Bi2Sb2S3Te2Se (space group Cm) by PET-OMAD-S+D3(BJ) (machine-learned potential) → bulk modulus 40 GPa
wurtzite cadmium telluride (space group P6_3mc), (10-10) slab, d_slab = 12.1 Å by HSE → calculated bandgap energy 1.97 eV [experiment: CdTe (P63mc): band gap 1.47 eV (film, UV-Vis absorption)]
W2Se3S (space group Cm), 2D sheet, 2 monolayers by PET-OMAD-S+D3(BJ) (machine-learned potential) → cleavage energy 0.94 J m-2
W3Mo2 (space group C2/m), (001) slab, d_slab = 5.0 Å by PW91 → work function φ 3.87 eV
vacancy-ordered double perovskite Cs2SnCl6 (space group Fm-3m) by HSE06@PBE → calculated max. energy gap near EF 3.977 eV, calculated HOMO-LUMO gap 3.977 eV [experiment: optical gap 4.89 eV (powder, diffuse reflectance)]
boron phosphide (space group Imm2), biaxially strained by -1.2% in the (110) plane by GGA-PBEsol → cell length a 3.159 Å, cell parameter along the b axis 3.208 Å, c-axis lattice parameter 4.467 Å
ZnCdSnO4 (space group Pmc21) by GGA-PBEsol (remark: doubtful: the cell and its end members may not have kept one structure) → Cd2SnO4–Zn2SnO4 mixing energy (Pbam endmembers as reference) 45.84 meV/atom
BaSrLaRuO6 (space group R3) by DFT-LDA (remark: doubtful: the gap is so narrow that the bands may be crossed or inverted) → calculated bandgap energy 0.02 eV
Sc2Al5InO12 (space group R3) by GGA-PBEsol → electron band mass 0.51 m₀
Nb4As3P (space group C2) by SevenNet-l3i5 (machine-learned potential) → E_f -0.76 eV atom⁻¹
GeSi4C4Sn (space group Cm), In substituting for Si (site 1 of 4), 1 in 12 by r²SCAN → substitution energy 1.08 eV
In2Ga2AlP5 (space group Cm), (010) surface, 4.0 Å film by HSE06@PBE → calculated bandgap energy 2.63 eV
Ba2Mn2Bi2O (space group P63/mmc) by RPBE (remark: not the ground state) → density of states within about 0.4 eV of the Fermi energy 0.306 states/eV per atom, spin polarisation near the Fermi level -27.66 %, largest atomic spin magnetic moment 4.522 μ_B
HgIn2Te4 (space group I-42m) by HSE06@PBE → calculated bandgap energy 1.06 eV [experiment: band gap 0.9 eV (defect stannite, single crystal, 300 K, direct, E perpendicular to c, electroreflectance)]
ZrPtSi2 (space group Pmn21), As substituting for Si (next to 4 Pt, 3 Si and 3 Zr), 25% As by GGA-PBE → density of states within about 0.4 eV of the Fermi energy 0.486 states/eV per atom
Sn2SeTe (space group C2/m), (100) slab, d_slab = 14.2 Å by HSE (remark: doubtful: the step to a band edge, which was taken from another method's bands, may not hold here) → ionization potential 4.10 eV